CaAu₆Bi₂ [P3m1, trigonal] / r²SCAN / calculated band-gap energy: 0.00 eV
Co₈Ir [I4/mmm, tetragonal] / r²SCAN / K0: 213 GPa
Na₂Zn₂O₃(110) surface [P4₃2₁2, tetragonal] / r²SCAN / ionization energy: 4.33 eV
Ba₂Ir₃O₈ [P1̄, triclinic] / r²SCAN / density: 8.24 g cm⁻³ / cohesive energy Ec: 5.27 eV/atom
FeCo3Ni3 [R3] / r²SCAN / E_f: -0.03 eV/atom
Cr₅O₁₂ [Pbcn, orthorhombic] / r2SCAN+U / largest atomic magnetic moment: 2.33 μ_B / saturation magnetisation μ_0M_s: 0.00 T / energy of the lowest non-ferromagnetic order relative to the ferromagnetic state: -12 meV per magnetic atom
Mn₂CoGe [Imm2, orthorhombic] / r²SCAN / net magnetization: 0.00 μB per atom; vs measured: Mn2CoGe (F-43m): saturation moment per atom = 0.7475 μB (polycrystal, 5 K, SQUID)
LiGdCl4 [I41/a] / r2SCAN+rVV10 (remark: the magnetic order is undecided) / net magnetization: 1.17 μB per atom
ScIn₃S₆ [R3, rhombohedral] / r2SCANh / V/N: 21.9 Å3/atom
BaSe3 [P-421m] / r²SCAN / density: 5.36 g cm⁻³ / signed distance to the hull of all other phases (positive above): -20 meV per atom / cohesive energy Ec: 3.65 eV/atom; vs measured: density = 5.52 g/cm³ (BaS3 type, X-ray powder diffraction)
iridium (Ir) / r²SCAN / K0: 379 GPa; vs measured: bulk modulus = 364 GPa
Ti₂Ni(331) surface [Fd3̄m, cubic] / r²SCAN / γ_surf: 2.24 J/m2
Zn₄MnTe₄Se [I4̄, tetragonal] / r2SCAN+rVV10 / V/N: 27.4 Å3/atom
FeWO4Cl [P4/nmm] / HSE06+D3 / largest atomic magnetic moment: 3.97 μ_B / saturation magnetisation μ_0M_s: 0.00 T / energy of the lowest non-ferromagnetic order relative to the ferromagnetic state: -22 meV per magnetic atom
Th2S3-type dititanium trioxide / r2SCAN+U / net magnetization: 0.00 μB per atom
Ti₂VO₅ [C2/c, monoclinic] / r2SCAN+U / energy of the lowest non-ferromagnetic order relative to the ferromagnetic state: -3.9 meV per magnetic atom